infinite-layer CaCuO₂ | r²SCAN | lattice constant a 3.843 Å | unit-cell edge length c 3.170 Å | D_calc 4.809 g/cm³ | mean nearest-neighbour (NN) spacing 2.064 Å; vs experiment: a = 3.85, c = 3.16 Å (tetragonal)
tetragonal UFe₄Si₄ (space group I4/m, no. 87), +3.6% biaxial strain in the (001) plane | PBEsol (remark: not the ground state) | lattice constant a 7.835 Å | unit-cell edge length c 3.995 Å | D_calc 7.770 g/cm³ | mean nearest-neighbour (NN) spacing 2.356 Å | minimum distance from U to its nearest neighbors 3.194 Å | strain perpendicular to the (001) plane -3.317 %
Ta5VCr2 (space group I4/mmm) | r²SCAN | lattice constant a 4.427 Å | unit-cell edge length c 12.92 Å | D_calc 13.90 g/cm³ | mean nearest-neighbour (NN) spacing 2.709 Å | minimum distance from Ta to its nearest neighbors 2.678 Å | longest Ta–neighbour distance in the first coordination sphere 3.435 Å
VMo3 (space group Fm-3m), at 5 GPa | r²SCAN | lattice constant a 6.183 Å | D_calc 9.519 g/cm³ | mean nearest-neighbour (NN) spacing 2.677 Å | minimum distance from Mo to its nearest neighbors 2.677 Å | longest Mo–neighbour distance in the first coordination sphere 2.677 Å | ΔV/V0 -1.858 %
monoclinic Na₆AsPS₈ (space group Pm, no. 6), +2% uniaxial strain along [001] | r²SCAN | lattice constant a 6.694 Å | unit cell dimension b 8.422 Å | unit-cell edge length c 7.469 Å | D_calc 1.973 g/cm³ | mean nearest-neighbour (NN) spacing 2.326 Å | minimum distance from P to its nearest neighbors 2.037 Å
zinc aluminate spinel, +2.4% biaxial strain in the (111) plane | HSE06 | lattice constant a 8.188 Å | D_calc 4.441 g/cm³ | mean nearest-neighbour (NN) spacing 1.934 Å | minimum distance from Al to its nearest neighbors 1.926 Å | longest Al–neighbour distance in the first coordination sphere 1.948 Å | strain perpendicular to the (111) plane -1.276 %; vs experiment: unstrained ZnAl2O4 (H1_1 (spinel type), Fd-3m): a = 8.1 Å (diffraction); unstrained ZnAl2O4 (gahnite, Fd-3m): density = 4.62 g/cm³ (298 K, specific gravity)
tetragonal SrIrPb (space group P4/nmm, no. 129), at 4 GPa | PBEsol | lattice constant a 4.471 Å | unit-cell edge length c 7.261 Å | D_calc 11.14 g/cm³ | mean nearest-neighbour (NN) spacing 2.885 Å | mean bond length between the Sr site and its 8 nearest neighbours 3.200 Å
tetragonal Ti₂Bi (space group I4/mmm, no. 139), at 6 GPa | r²SCAN | lattice constant a 4.008 Å | unit-cell edge length c 14.36 Å | D_calc 8.775 g/cm³ | mean nearest-neighbour (NN) spacing 2.822 Å | minimum distance from Ti to its nearest neighbors 2.817 Å | longest Ti–neighbour distance in the first coordination sphere 3.025 Å
rhombohedral PtAg (space group R-3m, no. 166), at 7.5 GPa | r²SCAN | lattice constant a 2.766 Å | unit-cell edge length c 27.99 Å | D_calc 16.27 g/cm³ | mean nearest-neighbour (NN) spacing 2.766 Å | minimum distance from Pt to its nearest neighbors 2.766 Å | longest Pt–neighbour distance in the first coordination sphere 2.822 Å
Ti2InN (space group R3m) | r²SCAN | lattice constant a 3.064 Å | unit-cell edge length c 21.20 Å | D_calc 6.492 g/cm³ | mean nearest-neighbour (NN) spacing 2.316 Å | minimum distance from In to its nearest neighbors 2.976 Å | longest In–neighbour distance in the first coordination sphere 3.064 Å; vs experiment: Ti2InN (hexagonal, P63/mmc): density = 6.54 g/cm³ (X-ray density)
Pb4Ga4GeS12 (space group P-421c), +3.6% biaxial strain in the (001) plane | HSE06 | lattice constant a 13.30 Å | unit-cell edge length c 6.123 Å | D_calc 4.797 g/cm³ | mean nearest-neighbour (NN) spacing 2.381 Å | minimum distance from Pb to its nearest neighbors 2.811 Å | longest Pb–neighbour distance in the first coordination sphere 3.845 Å; vs experiment: unstrained Pb4Ga4GeS12 (P-421c): a = 12.673, c = 6.128 Å; unstrained Pb4Ga4GeS12 (tetragonal, P-421c): density = 5.281 g/cm³ (calculated from X-ray cell)
monoclinic lanthanum oxyorthosilicate (space group C2/c, no. 15), -1.5% biaxial strain in the (001) plane | r²SCAN | lattice constant a 11.26 Å | unit cell dimension b 11.68 Å | unit-cell edge length c 11.76 Å | D_calc 5.031 g/cm³ | mean nearest-neighbour (NN) spacing 1.901 Å | minimum distance from Si to its nearest neighbors 1.621 Å
Ta2Nb2SiC2 (space group R3m), +2.4% biaxial strain in the (0001) plane | r²SCAN | lattice constant a 3.190 Å | unit-cell edge length c 34.01 Å | D_calc 9.968 g/cm³ | mean nearest-neighbour (NN) spacing 2.271 Å | minimum distance from C to its nearest neighbors 2.185 Å | longest C–neighbour distance in the first coordination sphere 2.222 Å
orthorhombic In₅GaAs₃Sb₃ (space group Pmm2, no. 25), -0.75% biaxial strain in the (100) plane | r²SCAN | lattice constant a 4.449 Å | unit cell dimension b 4.404 Å | unit-cell edge length c 18.66 Å | D_calc 5.603 g/cm³ | mean nearest-neighbour (NN) spacing 2.676 Å | minimum distance from As to its nearest neighbors 2.563 Å
RuMo4Ni (space group P3m1) | r²SCAN | lattice constant a 2.724 Å | unit-cell edge length c 13.71 Å | D_calc 10.25 g/cm³ | mean nearest-neighbour (NN) spacing 2.683 Å | minimum distance from Mo to its nearest neighbors 2.637 Å | longest Mo–neighbour distance in the first coordination sphere 2.939 Å
rhombohedral Mg₄Pd₃Au (space group R-3m, no. 166) | r²SCAN | lattice constant a 4.501 Å | unit-cell edge length c 22.07 Å | D_calc 7.890 g/cm³ | mean nearest-neighbour (NN) spacing 2.726 Å
tetragonal UFe₂Ge₂ (space group I4/mmm, no. 139) | PBEsol | lattice constant a 3.986 Å | unit-cell edge length c 9.470 Å | D_calc 10.92 g/cm³ | mean nearest-neighbour (NN) spacing 2.453 Å | minimum distance from Fe to its nearest neighbors 2.297 Å | longest Fe–neighbour distance in the first coordination sphere 2.297 Å; vs experiment: a = 4.024, c = 9.964 Å (ThCr2Si2 type)
cubic argon (space group Im-3m, no. 229), at 2 GPa | HSE06+D3 | lattice constant a 3.969 Å | D_calc 2.122 g/cm³ | mean nearest-neighbour (NN) spacing 3.437 Å | d_min(Ar–any atom) 3.437 Å; vs experiment: Ar (fcc, Fm-3m) at ambient pressure: density = 1.771 g/cm³ (0 K)
orthorhombic La₃TaS₇ (space group Cmcm, no. 63), +1% biaxial strain in the (001) plane | HSE06 | lattice constant a 13.57 Å | unit cell dimension b 8.717 Å | unit-cell edge length c 9.112 Å | D_calc 5.067 g/cm³ | mean nearest-neighbour (NN) spacing 2.605 Å | minimum distance from S to its nearest neighbors 2.418 Å
orthorhombic VFeRhPt (space group Pmmm, no. 47) | PBEsol (remark: doubtful) | lattice constant a 3.686 Å | unit cell dimension b 3.741 Å | unit-cell edge length c 3.809 Å | D_calc 12.80 g/cm³ | mean nearest-neighbour (NN) spacing 2.626 Å | minimum distance from V to its nearest neighbors 2.626 Å
orthorhombic TiNbMoCu (space group Pmmm, no. 47) | r²SCAN | lattice constant a 3.234 Å | unit cell dimension b 5.966 Å | unit-cell edge length c 12.86 Å | D_calc 8.040 g/cm³ | mean nearest-neighbour (NN) spacing 2.710 Å | minimum distance from Ti to its nearest neighbors 2.682 Å
tetragonal MoIr₃Al₂ (space group P4/mmm, no. 123) | r²SCAN | lattice constant a 2.887 Å | unit-cell edge length c 9.991 Å | D_calc 14.48 g/cm³ | mean nearest-neighbour (NN) spacing 2.604 Å
tetragonal SnSb₂Se₂Te₂ (space group I-4m2, no. 119) | r²SCAN | lattice constant a 6.056 Å | unit-cell edge length c 11.52 Å | D_calc 6.095 g/cm³ | mean nearest-neighbour (NN) spacing 2.935 Å
tetragonal YRh₂P₂ (space group P4/nmm, no. 129), +2% uniaxial strain along [001] | r²SCAN | lattice constant a 4.069 Å | unit-cell edge length c 9.644 Å | D_calc 7.418 g/cm³ | mean nearest-neighbour (NN) spacing 2.504 Å | minimum distance from P to its nearest neighbors 2.319 Å | longest P–neighbour distance in the first coordination sphere 2.444 Å